First-principles data

| formula | symmetry | experiment | functional | remark | cell volume per atom [Å³/atom] |
|---|---|---|---|---|---|
| Ni7Zn3 | C2/m | - | SevenNet-0 (machine-learned potential) | - | 11.5 |
| hexagonal SmPdZn | P-62m | - | BEEF-vdW | - | 22.2 |
| tetragonal CsPbCl2Br | P4/mbm | - | r2SCAN meta-GGA | - | 36.9 |
| tetragonal YAl2 | I41/amd | - | DFT (PBEsol) | - | 19.8 |
| monoclinic BaCuBSe3 | C2/m | - | SevenNet-l3i5 (machine-learned potential) | - | 25.3 |
| cubic PbSiO3 | Pm-3m | PbSiO3 (P2/c): volume 14.93 Å³/atom (diffraction) | vdW-DF3-opt2 | - | 10.3 |
| tetragonal Co2TlSe2 | I4/mmm | volume 19.73 Å³/atom (diffraction) | r2SCAN meta-GGA | doubtful: it relaxed to a cell whose proportions differ from the given one's by over 8% | 20.9 |
| tetragonal BaRhIrSn2 | I-4m2 | - | r2SCAN+SOC | - | 24.2 |
| orthorhombic V2NiRh | Cmcm | - | PET-OMat-S (machine-learned potential) | - | 12.9 |
| Ti6CN2O3 | C2/m | - | DFT (PBEsol) | - | 9.6 |
| Na2AgI3 | C2/m | - | DFT (PBEsol) | - | 30.5 |
| orthorhombic Ta3W2Mo3 | Immm | - | EAM (force field) | - | 16.5 |